Computed values

CoRh2O4 (cobalt rhodite) (Fd-3m, #227), -2% biaxial strain parallel to (001) | DFT-PBEsol | maximum site-projected spin moment 2.267 Bohr magnetons | strain energy 7.514 meV/atom | avg. in-plane stress (+ = tension) -5.433 GPa; vs lab value: CoRh2O4 (Fd-3m): ordered moment = 3.11 μB (for Co, at 4 K, by neutron diffraction, on a powder)
ordered Sn0.3Si0.7 (R3m, #160), +1.5% biaxial strain parallel to (0001) | DFT-PBEsol | electronic density of states near the Fermi level (within about 0.2 eV) 0.052 states/eV per atom | strain energy 4.944 meV/atom | avg. in-plane stress (+ = tension) 2.215 GPa
ordered In0.8Al0.2P (R3m, #160) | GFN1-xTB (tight binding) | lowest optical-branch frequency at the BZ center (negative for an imaginary mode) 34.85 1/cm
BaK2GeO4 (I-4, #82) | HSE06@PBE | calculated minimum direct energy gap 4.624 eV
AuSbSn2O6 (Pmm2, #25) | MACE-MPA-0 (machine-learned potential) | E_f -1.16 eV per atom
NbTiO4 (I-4m2, #119), using the NbWO4 cell parameters | DFT (LDA) | avg. NN distance rNN 1.978 Å | average Ti-site bond length (6 nearest neighbors) 1.978 Å
CuGeO2 (Cmc2_1, #36), -1% biaxial strain parallel to (001) | DFT-PBE | calculated E_gap 0.00 eV
ordered Hf0.25Zr0.25Ti0.5O2 (Cm, #8) | RPBE (remark: doubtful: it includes the strain energy of another functional's geometry) | E_f -3.10 eV per atom
Mo2NbSe4 (C2/m, #12) | DFT (r2SCAN) | electronic density of states near the Fermi level (within about 0.2 eV) 0.495 states/eV per atom
Hf2SnSrO6 (P4/mmm, #123) | SevenNet-l3i5 (machine-learned potential) | E_f -2.89 eV per atom
Ga2CS (P3m1), on the lattice of Al2CS | revPBE | calculated E_gap 1.14 eV
ordered W0.5Mo0.5S2, free-standing 2D crystal, -0.75% equibiaxial in-plane strain | HSEsol | calculated E_gap 2.47 eV
VTiO4 (Pmc2_1, #26), +2% biaxial strain parallel to (001) | DFT-PBE | total magnetic moment per atom 0.17 Bohr magnetons per atom
Ga2Zn2CdO6 (R3m, #160) | MACE-MPA-0+D3(BJ) (machine-learned potential) (remark: without LO-TO splitting) | top zone-centre optical mode 599 1/cm
Cd2PI (R3m, #160), -0.5% biaxial strain parallel to (0001) | DFT (LDA) (remark: without LO-TO splitting) | top zone-centre optical mode 304 1/cm
simple cubic antimony | DFT-PBEsol | ν_VRH 0.335; vs lab value: Sb (rhombohedral, R-3m): Poisson's ratio = 0.33 (polycrystal, derived from measured elastic moduli)
S (P3221), +1.5% biaxial strain in the (0001) plane | DFT (LDA) | calculated minimum direct energy gap 2.007 eV
Al3P2As (P3m1, #156) | DFT-PBEsol | static dielectric constant 10.9
MoW2S6, free-standing 2D crystal, +1% equibiaxial in-plane strain | hybrid DFT (HSE06) | ionization potential (IP) 6.21 eV
Pd (palladium) (I4/mmm, #139) | DFT-PBE | electronic density of states near the Fermi level (within about 0.2 eV) 1.493 states/eV per atom | Fermi-surface average of vF 4.203 10⁵ m/s
SrMgHfZrO6 (Pmm2) | SevenNet-0+D3(BJ) (machine-learned potential) (remark: without LO-TO splitting) | top zone-centre optical mode 809 1/cm
Ga3AlB2N6 (Cm) | DFT-PBEsol | volume 9.3 Å3/atom
Sc6HgAlC2 (P4/mmm) | DFT (LDA) | electronic density of states near the Fermi level (within about 0.2 eV) 0.779 states/eV per atom
vacancy-ordered double perovskite rubidium hexachlorotellurate | DFT-PBEsol | volume 29.2 Å3/atom; vs lab value: volume = 29.77 Å³/atom (diffraction)